Simulation summary

Formula, Symmetry, Case, Functional, Remark, Result, measured
Ga₄Te₂SeS, -, "ultrathin sheet, uniaxially strained by +2% along a shortest lattice vector, transverse dimensions unchanged", PBEsol, -, "elastic strain energy 2.411 meV per atom; σ_2D (uniaxial, tensile positive) 1.306 N/m", -
MnNi, Amm2, [010] axis strained uniaxially by +2%, optB88-vdW, -, calculated energy gap 0.00 eV, "unstrained MnNi (L1_0, P4/mmm): band gap = 0 eV (a metal, no gap)"
NiIn₃, Pm3̄m, -, r2SCAN, -, density of electronic states g(E) within roughly 0.2 eV on either side of the Fermi level 0.470 states/eV per atom; average electron speed at the Fermi level 9.054 10⁵ m/s, -
ordered Mo₀.₅W₀.₅Te₂, P6̄m2, -, MS2, -, calculated energy gap 0.77 eV, -
Cu4Mn4PAs3, Amm2, +2% biaxial strain in the (001) plane, PBEsol, not the ground state; doubtful, mean in-plane stress (negative in compression) 2.177 GPa, -
cotunnite-type stannous chloride, -, -, GLLB-SC, doubtful, conduction-band effective mass 0.89 m_0, -
SbI₂, -, ultrathin sheet, PBE, -, work function Φ 4.92 eV, -
ZrSi₂ (zirconium disilicide), Fm3̄m, -, r2SCAN, -, D_calc 3.936 g cm⁻³; average nearest-neighbor distance 2.723 Å; unit cell dimension a 6.289 Å; shortest distance between zirconium and a neighbouring atom 2.723 Å, "ZrSi2 (orthorhombic, Cmcm): density = 4.88 g/cm³ (theoretical density)"
cubic ZrO2, Fm-3m, -, SCAN, -, volume 11.0 Å³/atom, volume = 11.34 Å³/atom (diffraction)
B2 ruthenium aluminide, Pm3̄m, -, PBEsol, -, density of electronic states g(E) within roughly 0.2 eV on either side of the Fermi level 0.776 states/eV per atom; average electron speed at the Fermi level 5.674 10⁵ m/s; G_H 114.9 GPa; aggregate Young's modulus Y (VRH) 293.3 GPa; c11 338.5 GPa; c12 158.7 GPa, "shear modulus = 106 GPa (polycrystal, experimental column of Table 8), Young's modulus = 271 GPa (polycrystal, experimental column of Table 8)"
delta2-molybdenum mononitride, -, -, r²SCAN+rVV10, -, density of electronic states g(E) within roughly 0.2 eV on either side of the Fermi level 0.442 states/eV per atom; average electron speed at the Fermi level 7.309 10⁵ m/s, -
TeMoN₃F₃, Cm, -, rev-vdW-DF2, -, calculated E_g (direct) 0.848 eV, -